Calculated properties

Formula & Symmetry & Functional & Bulk elastic modulus [GPa] & expt. \\
\hline
GdNb4Ge & Cmcm & r2SCAN & 128 & - \\
schafarzikite-type NiSb2O4 & - & r2SCAN+U & 65 & - \\
Na2Be(CO3)2 & P-1 & r2SCAN+rVV10 & 29 & - \\
CaV2O6 & C2/m & r2SCAN+rVV10 & 37 & bulk modulus 49.1 GPa (powder, high-pressure synchrotron X-ray diffraction) \\
MgCr2Be3 & P63/mmc & r2SCAN & 92 & - \\
CeNi4B & P6/mmm & r2SCAN & 169 & - \\
KZn4Sb3 & P4/mmm & r2SCAN & 29 & - \\
Be3B2O6 & C2 & r2SCAN & 223 & - \\
WReCo2B2 & Pmc21 & r2SCAN & 365 & - \\
Gd3PbN & Pm-3m & r2SCAN & 86 & - \\
Ir2SbAsTe2 & P2_1 & r2SCAN & 140 & - \\
DyB2O4I & P-1 & r2SCAN+rVV10 & 32 & - \\
NbSb2 & C2/m & PBE & 96 & - \\
EuIrGe & I4_1md & r2SCAN & 101 & - \\
W2RhB2 & Cmmm & r2SCAN & 325 & - \\
Ni2MnGa & I4/mmm & r2SCAN & 166 & Ni2MnGa (Fm-3m): bulk modulus 133 GPa \\
ScNiGe & Pnma & PBE & 123 & - \\
VTc3Ru2Rh2 & Pmm2 & r2SCAN & 304 & - \\
V2Rh3Ir3 & R-3m & r2SCAN & 316 & - \\
Ba3Co2Si2F4 & I4/mmm & r2SCAN & 65 & - \\
TaV4P5 & P-6m2 & r2SCAN & 185 & - \\
NaIn2AlF6 & Fm-3m & r2SCAN & 52 & - \\
Tb3Ni3Ga2 & Cmcm & PBE & 85 & - \\
Tm2Sc3S5 & R-3m & PBE & 100 & - \\
GaPO4 & I-4 & r2SCAN & 26 & - \\
LuAuGe & P63mc & r2SCAN & 107 & - \\
Li4Ti4NbVF30 & I41/a & r2SCAN+rVV10 & 30 & - \\
RbHgScF6 & Amm2 & r2SCAN+rVV10 & 45 & - \\
Th2In & I4/mcm & r2SCAN & 68 & - \\
YRhPt2 & P4/mmm & r2SCAN & 184 & - \\
V3Rh5 & Amm2 & r2SCAN & 251 & - \\
SrRuSn4 & I4/mcm & r2SCAN & 52 & - \\